DFT results

nine-layer rhombohedral BaRuO₃ was studied in HSEsol, where its lattice parameter a equals 5.687 Å and its unit-cell parameter c equals 21.311 Å. Experiment gives it a = 5.75, c = 21.6 Å (9R, ceramic). HgTe (F4̄3m) was studied in r²SCAN, where its lattice parameter a equals 6.573 Å. When HgTe (F-43m) is measured, a = 6.43 Å (300 K). Within vdW-DF2, eta-Ti₄Ni₂O is found to have a lattice parameter a of 11.532 Å. Measurements on it find a = 11.3 Å (E9_3). Within r2SCAN0, AgAsSe₂ (R3̄m) is found to have a lattice parameter a of 3.870 Å and a unit-cell parameter c of 19.752 Å. Experiment gives it a = 3.915, c = 20.376 Å (diffraction). Within rVV10, alpha-SnS is found to have a lattice parameter a of 11.468 Å, a cell length b of 4.060 Å and a unit-cell parameter c of 4.448 Å. In experiments on it, a = 11.19, b = 3.98, c = 4.33 Å (295 K, synchrotron powder XRD, on the paper's own axes). Within rVV10, alpha-Mg₃Sb₂ is found to have a lattice parameter a of 4.614 Å and a unit-cell parameter c of 7.319 Å. In experiments on it, a = 4.582, c = 7.243 Å (α, La2O3 type). MnBr₂ (P3̄m1) was studied in GGA-PBEsol, where its lattice parameter a equals 3.783 Å and its unit-cell parameter c equals 6.512 Å. In experiments on MnBr2 (P-3m1), a = 3.868 Å (CdI2 type). Na₂In₂SiS₆ (Cc) was studied in r2SCANh, where its lattice parameter a equals 12.005 Å, its cell length b equals 7.895 Å, its unit-cell parameter c equals 12.297 Å and its unit cell parameter beta equals 108.24 °. Within revTPSS, SeO2 (P42/mbc) is found to have a lattice parameter a of 8.498 Å and a unit-cell parameter c of 5.118 Å. When it is measured, a = 8.37, c = 5.061 Å (C47 type). HgF2 (Fm-3m) was studied in DFT-LDA, where its lattice parameter a equals 5.453 Å. Measurements on it find a = 5.54 Å (fluorite type). Within revTPSS, vacancy-ordered double perovskite Cs₂TeI₆ is found to have a lattice parameter a of 11.904 Å. Experimentally, it has a = 11.7 Å. Within HSEsol, TbScO3 (Pnma) is found to have a lattice parameter a of 5.675 Å, a cell length b of 7.844 Å and a unit-cell parameter c of 5.390 Å. When it is measured, a = 5.454, b = 5.723, c = 7.915 Å (orthorhombic perovskite, single crystal, Pbnm setting, on the paper's own axes). Within MS2, rhombohedral perovskite CsGeBr₃ is found to have a lattice parameter a of 7.890 Å and a unit-cell parameter c of 9.897 Å. When it is measured, a = 7.899, c = 9.998 Å (powder X-ray diffraction). Within revPBE, α-CaH₂ is found to have a lattice parameter a of 5.974 Å, a cell length b of 3.612 Å and a unit-cell parameter c of 6.832 Å. Experiment gives CaH2 (Pnma) a = 5.945, b = 3.592, c = 6.805 Å (powder X-ray diffraction, on the paper's own axes). Mn5Si3-type Zr₅Si₃ was studied in r2SCAN+D3, where its lattice parameter a equals 7.960 Å and its unit-cell parameter c equals 5.538 Å. When it is measured, a = 7.886 Å (hexagonal). Co₂FeGa (Fm3̄m) was studied in BEEF-vdW, where its lattice parameter a equals 5.751 Å. When it is measured, a = 5.737 Å (298 K). PrFe4P12 (Im-3) was studied in LAK, where its lattice parameter a equals 7.863 Å. Measurements on it find a = 7.815 Å (X-ray diffraction). KSbSe₂ (P1̄) was studied in optB86b-vdW, where its lattice parameter a equals 6.436 Å, its cell length b equals 6.414 Å, its unit-cell parameter c equals 12.482 Å, its unit-cell parameter α equals 99.29 °, its unit cell parameter beta equals 99.38 ° and its γ equals 102.94 °. Within PBE+D3, NiPS₃ (C2/m) (remark: D3 may have made this false) is found to have a lattice parameter a of 5.754 Å, a cell length b of 9.970 Å, a unit-cell parameter c of 6.432 Å and a unit cell parameter beta of 106.89 °. As measured, NiPS3 (C2/m) has a = 5.815, b = 10.087, c = 6.627 Å (monoclinic layered, powder XRD, on the paper's own axes). Within optB88-vdW, NaCl-type LaP is found to have a lattice parameter a of 6.050 Å. Measurements on LaP (Fm-3m) find a = 6.01 Å (rock-salt). ErPdBi (F-43m) was studied in BLYP, where its lattice parameter a equals 6.812 Å. Experiment gives ErPdBi (F-43m) a = 6.595 Å (300 K, powder X-ray diffraction). Pb₂NbO₂(SeO₃)₂Cl (P2₁) was studied in r2SCAN+D3, where its lattice parameter a equals 8.505 Å, its cell length b equals 5.408 Å, its unit-cell parameter c equals 10.730 Å and its unit cell parameter beta equals 111.78 °. Within r2SCANh, tetragonal TlSe (I4/mcm) is found to have a lattice parameter a of 8.137 Å and a unit-cell parameter c of 7.060 Å. Measurements on it find a = 8.02, c = 7 Å (TlSe type, normal conditions). Within revTPSS, rhombohedral Zn₂GeO₄ is found to have a lattice parameter a of 14.387 Å and a unit-cell parameter c of 9.596 Å. When it is measured, a = 14.22, c = 9.48 Å.